[rVV10] PdPtSi2 (space group Pmc2_1): N(E) within ~0.2 eV of EF = 0.267 states/eV per atom
[optPBE-vdW] V2Cr2Al5 (space group Immm), -1% equibiaxial strain in (001): N(E) within ~0.2 eV of EF = 0.749 states/eV per atom, near-EF spin polarization = -1.37 %, maximum local spin moment = 1.005 μ_B
[OFR2] SrCoSb (space group P6_3/mmc) (remark: doubtful): N(E) within ~0.2 eV of EF = 1.111 states/eV per atom
[DFT (PBEsol)] CsCl-type IrAl, +0.75% equibiaxial strain in (111) (remark: doubtful): N(E) within ~0.2 eV of EF = 0.333 states/eV per atom, mean Fermi speed = 3.933 10⁵ m/s
[HISS] LaAu4Ga3 (space group P4/mmm): N(E) within ~0.2 eV of EF = 0.398 states/eV per atom
[r2SCAN+rVV10] CsCl-type TiAu, at a pressure of 2.5 GPa: N(E) within ~0.2 eV of EF = 0.785 states/eV per atom, mean Fermi speed = 3.589 10⁵ m/s, near-EF spin polarization = 21.21 %, maximum local spin moment = 0.867 μ_B; vs observed: TiAu (orthorhombic Pmma) at ambient pressure: ordered moment = 0.15 μB (for Ti, neutron diffraction)
[DFT (PBEsol)] YZr2Co4Zn (space group R-3m): N(E) within ~0.2 eV of EF = 0.670 states/eV per atom, near-EF spin polarization = 29.81 %, maximum local spin moment = 0.441 μ_B
[DFT-LDA] PtAuBi2 (space group P-3m1): N(E) within ~0.2 eV of EF = 0.451 states/eV per atom, mean Fermi speed = 6.624 10⁵ m/s, isotropic shear modulus μ (Hill approximation) = 24.06 GPa, Young's modulus (Voigt–Reuss–Hill average) = 67.12 GPa, elastic stiffness constant C11 = 132.9 GPa, elastic stiffness constant C12 = 99.76 GPa
[optPBE-vdW] Gd3SnO (space group Pm-3m): N(E) within ~0.2 eV of EF = 1.532 states/eV per atom, near-EF spin polarization = -48.06 %, maximum local spin moment = 6.746 μ_B
[MS-PBEl] Zr5Te4 (space group I4/m), uniaxial [100] strain of +3%: N(E) within ~0.2 eV of EF = 0.623 states/eV per atom
[DFT (PBEsol)] Cu3AuSn6 (space group R-3m), uniaxial [0001] strain of -3%: N(E) within ~0.2 eV of EF = 0.397 states/eV per atom, elastic strain energy = 4.673 meV per atom, longitudinal stress in uniaxial tension (+) or compression (−) = -2.341 GPa
[DFT-LDA] Hf2TaS5Te (space group Cm): N(E) within ~0.2 eV of EF = 0.345 states/eV per atom